Relaxed structures from a DFT study of Au on Si's site in Si (Fd-3m)

They can include metastable forms and reference structures, such as a clean host or a free molecule. Learned potentials proposed many of the starting structures, and made any amorphous part.

A periodic cell (AuSi127, charge -1), relaxed in r2SCAN:
128
Lattice="10.8887 -10.8887 0 10.8887 0 10.8887 0 -10.8887 10.8887" pbc="T T T"
Si 10.163 -8.887 2.044
Si 7.489 -6.136 2.033
Si 4.778 -3.407 2.041
Si 2.107 -0.675 2.114
Si 11.612 -12.921 3.42
Si 8.83 -10.206 3.421
Si 6.129 -7.491 3.404
Si 3.408 -4.759 3.407
Si 10.217 -11.569 4.758
Si 7.48 -8.85 4.777
Si 12.934 -8.858 4.758
Si 4.764 -6.129 4.762
Si 10.218 -6.142 4.76
Si 2.041 -3.409 4.779
Si 7.5 -3.412 4.762
Si 4.792 -0.683 4.793
Si 11.576 -15.656 6.127
Si 8.855 -12.926 6.127
Si 14.302 -12.938 6.134
Si 6.126 -10.212 6.122
Si 11.571 -10.21 6.129
Si 3.404 -7.491 6.125
Si 8.848 -7.487 6.127
Si 6.13 -4.768 6.124
Si 10.21 -14.296 7.487
Si 7.488 -11.568 7.487
Si 12.933 -11.573 7.488
Si 4.78 -8.85 7.472
Si 10.212 -8.846 7.488
Si 15.646 -8.844 7.483
Si 2.033 -6.13 7.479
Si 7.493 -6.121 7.492
Si 12.928 -6.113 7.492
Si 4.767 -3.413 7.496
Si 10.219 -3.389 7.491
Si 7.472 -0.676 7.466
Si 11.582 -18.392 8.835
Si 14.289 -15.671 8.847
Si 17.019 -12.928 8.845
Si 3.418 -10.202 8.823
Si 8.849 -10.206 8.85
Si 14.291 -10.209 8.85
Si 6.126 -7.488 8.844
Si 8.853 -4.75 8.848
Si 8.853 -15.662 8.851
Si 6.124 -12.925 8.853
Si 11.573 -12.936 8.85
Si 11.568 -7.479 8.851
Si 2.036 -8.882 10.147
Si 10.212 -17.039 10.204
Si 7.488 -14.295 10.206
Si 12.931 -14.304 10.209
Si 4.755 -11.564 10.212
Si 10.21 -11.572 10.209
Si 15.653 -11.572 10.209
Si 7.487 -8.845 10.211
Si 12.93 -8.843 10.209
Si 18.363 -8.841 10.195
Si 4.759 -6.142 10.211
Si 10.212 -6.112 10.212
Si 15.641 -6.108 10.207
Si 7.498 -3.387 10.211
Si 12.921 -3.356 10.225
Si 10.169 -0.588 10.156
Si 14.264 -18.422 11.547
Au 11.612 -21.145 11.601
Si 8.85 -18.399 11.575
Si 6.132 -15.657 11.574
Si 11.57 -15.672 11.565
Si 17.013 -15.65 11.557
Si 3.414 -12.915 11.606
Si 8.85 -12.935 11.571
Si 14.293 -12.939 11.568
Si 19.759 -12.879 11.551
Si 6.123 -10.206 11.569
Si 11.57 -10.207 11.571
Si 17.015 -10.207 11.566
Si 8.846 -7.476 11.569
Si 14.289 -7.479 11.571
Si 11.569 -4.741 11.57
Si 12.923 -17.05 12.919
Si 10.213 -14.304 12.925
Si 15.652 -14.304 12.929
Si 7.486 -11.57 12.927
Si 12.932 -11.574 12.927
Si 18.376 -11.564 12.931
Si 4.752 -8.858 12.932
Si 10.207 -8.841 12.928
Si 15.653 -8.846 12.926
Si 7.487 -6.108 12.927
Si 12.929 -6.111 12.928
Si 10.227 -3.354 12.923
Si 14.335 -21.122 14.337
Si 11.554 -18.419 14.268
Si 17.007 -18.368 14.276
Si 8.855 -15.67 14.288
Si 14.282 -15.674 14.276
Si 19.745 -15.621 14.272
Si 6.135 -12.934 14.299
Si 11.569 -12.937 14.287
Si 17.013 -12.932 14.283
Si 8.846 -10.206 14.287
Si 14.293 -10.208 14.288
Si 11.57 -7.476 14.287
Si 12.933 -14.303 15.643
Si 10.211 -11.568 15.645
Si 15.656 -11.572 15.648
Si 7.479 -8.84 15.642
Si 12.928 -8.845 15.646
Si 10.206 -6.103 15.638
Si 15.649 -17.015 15.652
Si 18.376 -14.284 15.652
Si 17.019 -21.092 17.016
Si 14.28 -18.371 17.014
Si 19.731 -18.359 16.992
Si 11.566 -15.651 17.011
Si 17.01 -15.647 17.012
Si 8.852 -12.928 17.013
Si 14.288 -12.933 17.004
Si 11.568 -10.205 17.009
Si 18.371 -17.011 18.372
Si 15.65 -14.284 18.377
Si 12.936 -11.565 18.365
Si 10.197 -8.833 18.352
Si 19.7 -21.086 19.69
Si 16.999 -18.364 19.735
Si 14.274 -15.623 19.747
Si 11.556 -12.878 19.75

A periodic cell (AuSi127, charge +1), relaxed in r2SCAN:
128
Lattice="10.8887 -10.8887 0 10.8887 0 10.8887 0 -10.8887 10.8887" pbc="T T T"
Si 7.472 -6.111 2.05
Si 4.768 -3.407 2.049
Si 10.161 -8.796 2.094
Si 2.082 -0.717 2.055
Si 11.557 -12.927 3.394
Si 8.836 -10.214 3.411
Si 6.12 -7.489 3.4
Si 3.397 -4.765 3.398
Si 10.209 -11.565 4.764
Si 7.476 -8.837 4.774
Si 12.927 -8.848 4.765
Si 4.763 -6.122 4.763
Si 10.198 -6.114 4.775
Si 2.048 -3.402 4.763
Si 7.483 -3.401 4.764
Si 4.764 -0.686 4.763
Si 11.565 -15.651 6.125
Si 8.849 -12.933 6.124
Si 14.286 -12.924 6.124
Si 6.124 -10.217 6.128
Si 11.569 -10.208 6.126
Si 3.401 -7.487 6.125
Si 8.85 -7.489 6.13
Si 6.122 -4.762 6.125
Si 10.211 -14.29 7.487
Si 7.492 -11.569 7.486
Si 12.928 -11.567 7.489
Si 15.651 -8.85 7.488
Si 4.774 -8.837 7.48
Si 10.21 -8.849 7.489
Si 2.05 -6.119 7.483
Si 7.485 -6.122 7.485
Si 12.93 -6.131 7.487
Si 4.762 -3.4 7.484
Si 10.198 -3.412 7.48
Si 7.48 -0.688 7.483
Si 8.853 -15.654 8.85
Si 14.289 -15.648 8.849
Si 6.133 -12.933 8.847
Si 11.572 -12.931 8.849
Si 17.009 -12.926 8.85
Si 3.416 -10.22 8.844
Si 8.85 -10.209 8.848
Si 14.292 -10.21 8.85
Si 11.57 -7.489 8.85
Si 11.568 -18.377 8.856
Si 6.131 -7.488 8.85
Si 8.85 -4.769 8.851
Si 10.215 -17.011 10.218
Si 7.493 -14.291 10.21
Si 12.932 -14.287 10.212
Si 4.78 -11.567 10.21
Si 10.213 -11.567 10.208
Si 15.648 -11.57 10.213
Si 12.929 -8.852 10.209
Si 18.374 -8.853 10.217
Si 2.109 -8.809 10.179
Si 7.494 -8.845 10.21
Si 4.776 -6.113 10.196
Si 10.208 -6.132 10.21
Si 15.653 -6.132 10.21
Si 7.474 -3.414 10.196
Si 12.93 -3.417 10.21
Si 10.169 -0.748 10.175
Au 11.545 -21.074 11.558
Si 8.837 -18.363 11.57
Si 14.309 -18.36 11.584
Si 17.014 -15.653 11.583
Si 6.122 -15.649 11.56
Si 11.573 -15.647 11.572
Si 3.412 -12.938 11.552
Si 8.852 -12.927 11.569
Si 14.293 -12.932 11.576
Si 19.722 -12.947 11.583
Si 6.135 -10.205 11.571
Si 11.57 -10.209 11.574
Si 17.009 -10.211 11.572
Si 8.848 -7.486 11.576
Si 14.289 -7.49 11.569
Si 11.567 -4.772 11.57
Si 12.931 -17.005 12.931
Si 10.213 -14.285 12.93
Si 15.654 -14.291 12.936
Si 7.494 -11.566 12.93
Si 12.932 -11.569 12.933
Si 18.368 -11.569 12.931
Si 15.647 -8.851 12.93
Si 4.777 -8.845 12.93
Si 10.21 -8.847 12.934
Si 7.488 -6.126 12.935
Si 12.928 -6.132 12.93
Si 10.208 -3.413 12.929
Si 14.291 -21.083 14.283
Si 11.576 -18.362 14.301
Si 17.021 -18.375 14.299
Si 14.296 -15.652 14.298
Si 19.737 -15.658 14.298
Si 8.85 -15.647 14.288
Si 6.127 -12.923 14.286
Si 11.573 -12.929 14.295
Si 17.014 -12.933 14.298
Si 8.851 -10.206 14.296
Si 14.292 -10.21 14.296
Si 11.569 -7.488 14.297
Si 15.657 -17.014 15.654
Si 12.934 -14.289 15.655
Si 18.376 -14.295 15.654
Si 10.212 -11.568 15.653
Si 15.652 -11.571 15.655
Si 7.492 -8.847 15.658
Si 12.931 -8.849 15.654
Si 10.209 -6.129 15.659
Si 17.013 -21.091 17.012
Si 14.296 -18.375 17.013
Si 19.74 -18.377 17.024
Si 11.579 -15.65 17.015
Si 17.018 -15.656 17.019
Si 8.849 -12.926 17.013
Si 14.297 -12.934 17.019
Si 11.571 -10.209 17.017
Si 18.379 -17.016 18.383
Si 15.657 -14.294 18.38
Si 12.931 -11.569 18.373
Si 10.215 -8.853 18.381
Si 19.738 -21.095 19.742
Si 17.017 -18.38 19.738
Si 14.296 -15.66 19.735
Si 11.581 -12.944 19.731

A periodic cell (AuSi127, atomic moments summing to 0.5 μB), relaxed in r2SCAN:
128
Lattice="10.8887 -10.8887 0 10.8887 0 10.8887 0 -10.8887 10.8887" pbc="T T T"
Si 10.179 -8.819 2.04
Si 7.481 -6.119 2.035
Si 4.773 -3.409 2.038
Si 2.078 -0.708 2.059
Si 11.575 -12.933 3.392
Si 8.852 -10.216 3.384
Si 6.127 -7.49 3.393
Si 3.404 -4.765 3.396
Si 10.215 -11.568 4.751
Si 12.931 -8.852 4.752
Si 7.489 -8.846 4.755
Si 4.767 -6.126 4.757
Si 10.21 -6.128 4.754
Si 2.042 -3.405 4.758
Si 7.489 -3.404 4.758
Si 4.77 -0.678 4.76
Si 11.57 -15.65 6.118
Si 8.851 -12.927 6.115
Si 14.291 -12.927 6.114
Si 6.127 -10.21 6.118
Si 11.571 -10.209 6.117
Si 3.404 -7.486 6.121
Si 8.854 -7.491 6.114
Si 6.128 -4.766 6.119
Si 10.21 -14.288 7.478
Si 7.489 -11.567 7.479
Si 12.931 -11.568 7.48
Si 4.77 -8.843 7.479
Si 10.212 -8.849 7.481
Si 15.65 -8.847 7.479
Si 2.043 -6.117 7.474
Si 7.492 -6.128 7.475
Si 12.929 -6.125 7.48
Si 4.763 -3.4 7.475
Si 10.207 -3.407 7.48
Si 7.478 -0.68 7.473
Si 11.582 -18.371 8.845
Si 14.294 -15.651 8.839
Si 8.85 -15.65 8.841
Si 6.126 -12.925 8.843
Si 11.572 -12.93 8.842
Si 17.013 -12.931 8.839
Si 8.848 -10.206 8.842
Si 14.292 -10.209 8.842
Si 6.13 -7.485 8.84
Si 11.569 -7.485 8.843
Si 8.848 -4.767 8.841
Si 3.4 -10.201 8.854
Si 10.214 -17.011 10.201
Si 7.489 -14.287 10.202
Si 12.934 -14.291 10.202
Si 4.764 -11.563 10.207
Si 10.212 -11.567 10.202
Si 15.652 -11.571 10.202
Si 18.372 -8.852 10.201
Si 2.089 -8.786 10.199
Si 7.489 -8.845 10.204
Si 12.93 -8.848 10.203
Si 4.783 -6.109 10.195
Si 10.209 -6.125 10.204
Si 15.649 -6.125 10.203
Si 7.471 -3.419 10.195
Si 12.927 -3.398 10.208
Si 10.144 -0.723 10.195
Au 11.572 -21.101 11.532
Si 8.842 -18.369 11.557
Si 14.321 -18.348 11.562
Si 6.127 -15.652 11.558
Si 11.573 -15.651 11.563
Si 17.014 -15.651 11.567
Si 19.71 -12.957 11.561
Si 3.414 -12.937 11.566
Si 8.851 -12.928 11.564
Si 14.294 -12.932 11.566
Si 6.129 -10.205 11.565
Si 11.57 -10.208 11.567
Si 17.012 -10.21 11.563
Si 8.847 -7.483 11.566
Si 14.29 -7.487 11.565
Si 11.568 -4.764 11.566
Si 12.938 -17.008 12.921
Si 10.213 -14.289 12.924
Si 15.655 -14.292 12.927
Si 7.49 -11.566 12.925
Si 12.933 -11.57 12.926
Si 18.371 -11.574 12.92
Si 15.651 -8.85 12.924
Si 4.768 -8.843 12.923
Si 10.209 -8.845 12.926
Si 7.486 -6.121 12.927
Si 12.929 -6.126 12.925
Si 10.207 -3.401 12.922
Si 14.301 -21.099 14.283
Si 11.579 -18.38 14.271
Si 17.017 -18.373 14.289
Si 8.852 -15.654 14.282
Si 19.738 -15.651 14.288
Si 14.292 -15.649 14.289
Si 6.129 -12.928 14.285
Si 11.571 -12.929 14.289
Si 17.012 -12.929 14.289
Si 8.849 -10.207 14.289
Si 14.292 -10.209 14.289
Si 11.57 -7.485 14.289
Si 15.654 -17.012 15.648
Si 18.375 -14.29 15.648
Si 10.211 -11.568 15.649
Si 12.931 -8.847 15.649
Si 12.933 -14.287 15.652
Si 15.651 -11.57 15.652
Si 7.49 -8.844 15.65
Si 10.208 -6.124 15.651
Si 17.014 -21.094 17.006
Si 14.29 -18.375 17.004
Si 19.741 -18.377 17.017
Si 11.573 -15.652 17.006
Si 17.014 -15.65 17.012
Si 8.849 -12.929 17.01
Si 14.287 -12.923 17.019
Si 11.57 -10.206 17.012
Si 18.376 -17.013 18.372
Si 15.652 -14.287 18.373
Si 12.924 -11.561 18.383
Si 10.214 -8.85 18.381
Si 19.73 -21.107 19.73
Si 17.012 -18.375 19.73
Si 14.289 -15.649 19.732
Si 11.563 -12.923 19.743

A periodic cell (AuSi53, net moment 1 μB), relaxed in HSE06:
54
Lattice="8.1665 -8.1665 0 8.1665 0 8.1665 0 -8.1665 8.1665" pbc="T T T"
Si 4.764 -3.402 2.032
Si 7.497 -6.168 2.089
Si 2.013 -0.654 2.089
Si 8.825 -10.205 3.395
Si 6.117 -7.511 3.401
Si 3.401 -4.764 3.389
Si 4.776 -6.116 4.74
Si 2.048 -3.392 4.741
Si 7.48 -3.407 4.747
Si 4.757 -0.687 4.746
Si 7.48 -8.852 4.771
Si 10.213 -6.121 4.771
Si 8.892 -12.921 6.122
Si 6.124 -10.212 6.138
Si 11.568 -10.208 6.117
Si 8.846 -7.487 6.125
Si 3.421 -7.441 6.116
Si 6.125 -4.764 6.117
Si 7.516 -11.568 7.471
Si 4.77 -8.817 7.469
Si 10.209 -8.848 7.476
Si 7.486 -6.123 7.476
Si 12.922 -6.147 7.473
Si 2.157 -6.026 7.491
Si 4.765 -3.401 7.468
Si 10.185 -3.405 7.476
Si 7.379 -0.769 7.523
Au 8.861 -15.637 8.687
Si 6.158 -12.965 8.8
Si 11.619 -12.883 8.847
Si 3.372 -10.17 8.8
Si 14.239 -10.257 8.856
Si 8.854 -10.203 8.853
Si 6.132 -7.479 8.853
Si 11.562 -7.493 8.853
Si 8.839 -4.768 8.854
Si 10.225 -11.559 10.201
Si 12.912 -8.864 10.207
Si 7.496 -8.838 10.205
Si 4.779 -6.106 10.202
Si 10.2 -6.131 10.205
Si 7.471 -3.414 10.206
Si 11.571 -15.627 11.561
Si 8.871 -12.939 11.556
Si 14.303 -12.942 11.6
Si 6.127 -10.206 11.556
Si 11.554 -10.2 11.601
Si 8.848 -7.485 11.588
Si 12.932 -11.568 12.935
Si 10.202 -8.83 12.964
Si 7.501 -6.132 12.964
Si 14.283 -15.682 14.292
Si 11.57 -12.926 14.301
Si 8.818 -10.207 14.298

A periodic cell (AuSi53, charge -2, net moment 1 μB), relaxed in HSE06:
54
Lattice="8.1665 -8.1665 0 8.1665 0 8.1665 0 -8.1665 8.1665" pbc="T T T"
Si 4.759 -3.397 2.021
Si 7.522 -6.168 2.089
Si 1.996 -0.617 2.08
Si 8.863 -10.188 3.405
Si 6.127 -7.465 3.411
Si 3.403 -4.754 3.412
Si 7.48 -8.844 4.761
Si 4.762 -6.131 4.757
Si 10.212 -6.111 4.764
Si 2.025 -3.394 4.756
Si 7.493 -3.4 4.755
Si 4.757 -0.665 4.754
Si 8.889 -12.93 6.122
Si 6.123 -10.207 6.14
Si 11.578 -10.218 6.125
Si 8.847 -7.481 6.13
Si 3.401 -7.44 6.118
Si 6.11 -4.75 6.126
Si 7.495 -11.588 7.479
Si 4.743 -8.832 7.476
Si 10.213 -8.849 7.482
Si 2.064 -6.108 7.468
Si 7.48 -6.113 7.482
Si 12.948 -6.128 7.477
Si 4.762 -3.399 7.511
Si 10.196 -3.371 7.476
Si 7.459 -0.689 7.463
Au 8.837 -15.641 8.773
Si 11.56 -12.937 8.803
Si 14.298 -10.191 8.802
Si 8.845 -4.747 8.85
Si 6.156 -12.963 8.873
Si 3.364 -10.163 8.872
Si 8.847 -10.214 8.851
Si 6.116 -7.481 8.85
Si 11.575 -7.481 8.85
Si 10.211 -11.59 10.198
Si 7.483 -8.845 10.205
Si 12.953 -8.843 10.197
Si 4.744 -6.114 10.198
Si 10.208 -6.116 10.204
Si 7.482 -3.368 10.195
Si 11.561 -15.657 11.577
Si 8.828 -12.934 11.576
Si 14.299 -12.926 11.561
Si 6.116 -10.208 11.575
Si 11.565 -10.199 11.559
Si 8.847 -7.483 11.576
Si 12.932 -11.563 12.921
Si 10.209 -8.844 12.941
Si 7.486 -6.12 12.94
Si 14.285 -15.688 14.28
Si 11.572 -12.917 14.307
Si 8.799 -10.201 14.283

A periodic cell (AuSi53, charge -3), relaxed in HSE06 with forces of up to 0.12 eV/Å left:
54
Lattice="8.1665 -8.1665 0 8.1665 0 8.1665 0 -8.1665 8.1665" pbc="T T T"
Si 7.47 -6.107 2.014
Si 4.749 -3.387 2.045
Si 2.029 -0.662 2.009
Si 8.903 -10.182 3.386
Si 6.135 -7.417 3.388
Si 3.393 -4.755 3.438
Si 7.49 -8.829 4.714
Si 10.193 -6.123 4.72
Si 4.751 -6.147 4.777
Si 2.005 -3.393 4.776
Si 7.503 -3.39 4.778
Si 4.755 -0.644 4.776
Si 6.132 -10.188 6.115
Si 11.576 -10.215 6.138
Si 8.841 -7.48 6.116
Si 6.105 -4.749 6.135
Si 8.894 -12.934 6.151
Si 3.382 -7.429 6.154
Si 7.474 -11.581 7.481
Si 4.741 -8.844 7.481
Si 10.204 -8.841 7.487
Si 2.013 -6.14 7.512
Si 7.482 -6.118 7.487
Si 12.942 -6.109 7.481
Si 4.759 -3.4 7.529
Si 10.207 -3.376 7.481
Si 7.5 -0.65 7.507
Si 11.539 -12.947 8.804
Si 14.309 -10.176 8.8
Au 8.831 -15.633 8.859
Si 6.1 -12.906 8.906
Si 3.398 -10.201 8.903
Si 8.838 -10.212 8.855
Si 6.111 -7.483 8.856
Si 11.577 -7.478 8.854
Si 8.846 -4.749 8.857
Si 10.196 -11.594 10.207
Si 7.481 -8.841 10.219
Si 12.962 -8.833 10.206
Si 4.725 -6.124 10.204
Si 10.206 -6.12 10.218
Si 7.488 -3.358 10.202
Si 11.546 -15.703 11.557
Si 8.78 -12.934 11.561
Si 14.298 -12.933 11.553
Si 6.114 -10.199 11.603
Si 11.561 -10.195 11.558
Si 8.841 -7.479 11.599
Si 12.932 -11.563 12.915
Si 10.21 -8.845 12.959
Si 7.476 -6.113 12.964
Si 14.292 -15.695 14.318
Si 11.553 -12.93 14.281
Si 8.791 -10.19 14.316

A periodic cell (AuSi53, charge -1, net moment 2 μB), relaxed in HSE06:
54
Lattice="8.1665 -8.1665 0 8.1665 0 8.1665 0 -8.1665 8.1665" pbc="T T T"
Si 7.471 -6.132 2.026
Si 4.765 -3.401 2.035
Si 2.041 -0.687 2.025
Si 8.856 -10.201 3.38
Si 6.126 -7.477 3.382
Si 3.405 -4.761 3.409
Si 7.489 -8.843 4.735
Si 4.773 -6.131 4.749
Si 10.205 -6.128 4.736
Si 2.034 -3.393 4.749
Si 7.494 -3.408 4.754
Si 4.759 -0.672 4.752
Si 8.894 -12.922 6.141
Si 6.133 -10.201 6.117
Si 11.572 -10.211 6.12
Si 8.847 -7.487 6.115
Si 3.416 -7.44 6.139
Si 6.121 -4.761 6.12
Si 7.498 -11.566 7.472
Si 4.77 -8.835 7.471
Si 10.209 -8.847 7.475
Si 7.487 -6.124 7.474
Si 12.923 -6.131 7.474
Si 2.132 -6.044 7.505
Si 4.765 -3.4 7.48
Si 10.201 -3.407 7.474
Si 7.406 -0.753 7.533
Au 8.859 -15.638 8.726
Si 6.123 -12.929 8.83
Si 11.609 -12.893 8.845
Si 3.405 -10.207 8.829
Si 8.848 -10.204 8.852
Si 14.252 -10.246 8.853
Si 6.131 -7.484 8.852
Si 11.563 -7.486 8.852
Si 8.846 -4.768 8.852
Si 10.218 -11.563 10.204
Si 12.921 -8.855 10.207
Si 7.491 -8.843 10.213
Si 4.771 -6.115 10.204
Si 10.205 -6.126 10.214
Si 7.479 -3.409 10.207
Si 11.562 -15.66 11.545
Si 8.838 -12.94 11.542
Si 14.306 -12.946 11.594
Si 6.125 -10.209 11.575
Si 11.553 -10.195 11.594
Si 8.847 -7.485 11.594
Si 12.932 -11.568 12.927
Si 10.203 -8.833 12.973
Si 7.499 -6.131 12.973
Si 14.287 -15.687 14.313
Si 11.562 -12.937 14.282
Si 8.812 -10.208 14.315

A periodic cell (AuSi53, charge -1), relaxed in HSE06 with forces of up to 0.17 eV/Å left:
54
Lattice="8.1665 -8.1665 0 8.1665 0 8.1665 0 -8.1665 8.1665" pbc="T T T"
Si 4.762 -3.404 2.011
Si 7.577 -6.231 2.147
Si 1.954 -0.57 2.147
Si 8.835 -10.195 3.419
Si 6.125 -7.504 3.426
Si 3.404 -4.76 3.39
Si 4.769 -6.123 4.744
Si 2.04 -3.396 4.744
Si 7.484 -3.41 4.741
Si 4.757 -0.684 4.741
Si 7.471 -8.862 4.797
Si 10.229 -6.105 4.801
Si 8.894 -12.931 6.103
Si 11.576 -10.217 6.121
Si 8.847 -7.484 6.136
Si 3.409 -7.442 6.098
Si 6.117 -4.757 6.12
Si 6.113 -10.225 6.165
Si 7.432 -0.715 7.449
Si 7.517 -11.597 7.478
Si 10.215 -8.853 7.482
Si 4.743 -8.818 7.475
Si 12.954 -6.152 7.476
Si 2.096 -6.087 7.452
Si 7.481 -6.116 7.483
Si 4.765 -3.402 7.496
Si 10.179 -3.371 7.48
Au 8.847 -15.653 8.713
Si 6.208 -13.016 8.843
Si 11.576 -12.928 8.804
Si 14.287 -10.206 8.802
Si 3.322 -10.119 8.844
Si 8.856 -10.219 8.853
Si 6.118 -7.478 8.853
Si 11.578 -7.493 8.853
Si 8.84 -4.75 8.854
Si 10.223 -11.591 10.196
Si 12.949 -8.86 10.197
Si 7.49 -8.845 10.197
Si 4.751 -6.107 10.197
Si 10.206 -6.126 10.196
Si 7.475 -3.374 10.194
Si 11.573 -15.629 11.593
Si 8.865 -12.941 11.587
Si 14.299 -12.926 11.567
Si 6.121 -10.213 11.552
Si 11.566 -10.207 11.567
Si 8.847 -7.486 11.573
Si 12.932 -11.567 12.93
Si 10.207 -8.845 12.936
Si 7.488 -6.125 12.936
Si 14.281 -15.695 14.258
Si 11.585 -12.909 14.334
Si 8.801 -10.21 14.265

A periodic cell (AuSi53, charge +1, net moment 2 μB), relaxed in HSE06:
54
Lattice="8.1665 -8.1665 0 8.1665 0 8.1665 0 -8.1665 8.1665" pbc="T T T"
Si 4.763 -3.403 2.058
Si 7.458 -6.103 2.151
Si 2.072 -0.698 2.151
Si 8.814 -10.223 3.424
Si 6.103 -7.519 3.426
Si 3.392 -4.773 3.395
Si 7.483 -8.849 4.787
Si 4.759 -6.109 4.764
Si 10.215 -6.119 4.79
Si 2.059 -3.406 4.764
Si 7.467 -3.399 4.763
Si 4.769 -0.698 4.762
Si 8.831 -12.926 6.105
Si 6.118 -10.218 6.131
Si 11.57 -10.208 6.131
Si 3.411 -7.503 6.103
Si 8.848 -7.485 6.133
Si 6.123 -4.765 6.131
Si 2.107 -6.068 7.427
Si 7.418 -0.738 7.424
Si 7.5 -11.561 7.479
Si 4.777 -8.833 7.477
Si 10.209 -8.847 7.48
Si 7.488 -6.122 7.48
Si 12.919 -6.136 7.478
Si 4.763 -3.403 7.48
Si 10.196 -3.408 7.48
Au 8.845 -15.655 8.817
Si 6.144 -12.95 8.807
Si 11.582 -12.922 8.84
Si 3.386 -10.186 8.808
Si 8.853 -10.205 8.847
Si 14.278 -10.217 8.84
Si 6.132 -7.48 8.847
Si 11.564 -7.49 8.847
Si 8.842 -4.764 8.847
Si 10.216 -11.566 10.19
Si 12.925 -8.851 10.193
Si 7.493 -8.843 10.193
Si 4.774 -6.116 10.192
Si 10.204 -6.126 10.192
Si 7.482 -3.4 10.191
Si 11.594 -15.613 11.592
Si 8.885 -12.912 11.589
Si 14.291 -12.921 11.563
Si 6.135 -10.199 11.559
Si 11.574 -10.213 11.563
Si 8.848 -7.485 11.557
Si 12.932 -11.567 12.921
Si 10.209 -8.845 12.906
Si 7.488 -6.124 12.905
Si 14.281 -15.632 14.265
Si 11.579 -12.916 14.298
Si 8.866 -10.213 14.268

A periodic cell (AuSi53, charge +1), relaxed in HSE06 with forces of up to 0.13 eV/Å left:
54
Lattice="8.1665 -8.1665 0 8.1665 0 8.1665 0 -8.1665 8.1665" pbc="T T T"
Si 7.422 -6.109 2.053
Si 4.765 -3.4 2.053
Si 2.073 -0.73 2.053
Si 8.818 -10.209 3.373
Si 6.115 -7.516 3.378
Si 3.399 -4.766 3.395
Si 7.489 -8.843 4.75
Si 4.777 -6.117 4.742
Si 10.202 -6.131 4.748
Si 2.048 -3.395 4.747
Si 7.478 -3.402 4.756
Si 4.757 -0.689 4.752
Si 8.89 -12.931 6.149
Si 6.132 -10.205 6.115
Si 11.559 -10.2 6.116
Si 8.846 -7.487 6.115
Si 3.416 -7.44 6.14
Si 6.134 -4.772 6.116
Si 4.765 -3.401 7.444
Si 7.514 -11.551 7.465
Si 4.788 -8.819 7.462
Si 10.203 -8.842 7.475
Si 7.492 -6.127 7.474
Si 12.902 -6.142 7.47
Si 2.188 -6.001 7.536
Si 10.19 -3.425 7.472
Si 7.348 -0.797 7.58
Au 8.865 -15.631 8.693
Si 6.119 -12.924 8.77
Si 3.413 -10.209 8.768
Si 11.644 -12.857 8.869
Si 14.21 -10.287 8.884
Si 8.85 -10.196 8.851
Si 6.14 -7.482 8.851
Si 11.554 -7.489 8.853
Si 8.843 -4.776 8.853
Si 10.224 -11.541 10.2
Si 12.892 -8.865 10.208
Si 7.498 -8.836 10.208
Si 4.796 -6.107 10.199
Si 10.2 -6.131 10.21
Si 7.469 -3.437 10.208
Si 11.567 -15.622 11.532
Si 8.875 -12.941 11.528
Si 14.307 -12.951 11.615
Si 6.133 -10.199 11.561
Si 11.546 -10.196 11.616
Si 8.848 -7.485 11.592
Si 12.931 -11.569 12.933
Si 10.199 -8.818 12.976
Si 7.511 -6.138 12.977
Si 14.295 -15.67 14.323
Si 11.561 -12.936 14.276
Si 8.833 -10.19 14.332

A periodic cell (AuSi53, net moment 1 μB), relaxed in DD-RSH-CAM:
54
Lattice="8.1665 -8.1665 0 8.1665 0 8.1665 0 -8.1665 8.1665" pbc="T T T"
Si 4.764 -3.402 2.034
Si 7.49 -6.159 2.092
Si 2.021 -0.661 2.092
Si 8.825 -10.205 3.395
Si 6.117 -7.51 3.4
Si 3.401 -4.765 3.39
Si 4.776 -6.116 4.74
Si 2.048 -3.393 4.741
Si 7.48 -3.407 4.747
Si 4.757 -0.688 4.746
Si 7.48 -8.852 4.77
Si 10.213 -6.121 4.771
Si 8.894 -12.921 6.122
Si 6.124 -10.212 6.138
Si 11.568 -10.209 6.117
Si 8.846 -7.487 6.125
Si 3.42 -7.439 6.117
Si 6.125 -4.764 6.117
Si 7.517 -11.567 7.47
Si 4.77 -8.816 7.468
Si 10.209 -8.848 7.476
Si 7.486 -6.123 7.476
Si 12.922 -6.148 7.472
Si 2.155 -6.028 7.492
Si 4.765 -3.402 7.468
Si 10.184 -3.406 7.475
Si 7.378 -0.77 7.52
Au 8.859 -15.639 8.697
Si 6.155 -12.962 8.798
Si 11.618 -12.884 8.845
Si 3.375 -10.173 8.798
Si 14.24 -10.256 8.854
Si 8.854 -10.203 8.853
Si 6.132 -7.479 8.853
Si 11.562 -7.493 8.854
Si 8.839 -4.768 8.854
Si 10.226 -11.558 10.201
Si 12.913 -8.864 10.206
Si 7.496 -8.838 10.205
Si 4.779 -6.106 10.201
Si 10.2 -6.132 10.205
Si 7.47 -3.414 10.206
Si 11.572 -15.626 11.561
Si 8.871 -12.937 11.556
Si 14.304 -12.942 11.6
Si 6.128 -10.205 11.556
Si 11.554 -10.199 11.601
Si 8.848 -7.485 11.589
Si 12.932 -11.568 12.935
Si 10.202 -8.83 12.965
Si 7.501 -6.132 12.965
Si 14.283 -15.683 14.291
Si 11.57 -12.926 14.301
Si 8.817 -10.207 14.297
